YbPb [P4/mmm] / MACE-MPA-0 (machine-learned potential) / cell volume per atom: 30.0 Å³ per atom; vs experimental value: volume 28.72 Å³/atom (diffraction)
Ga3PAs2 [C2221] / HSE / cell volume per atom: 22.0 Å³ per atom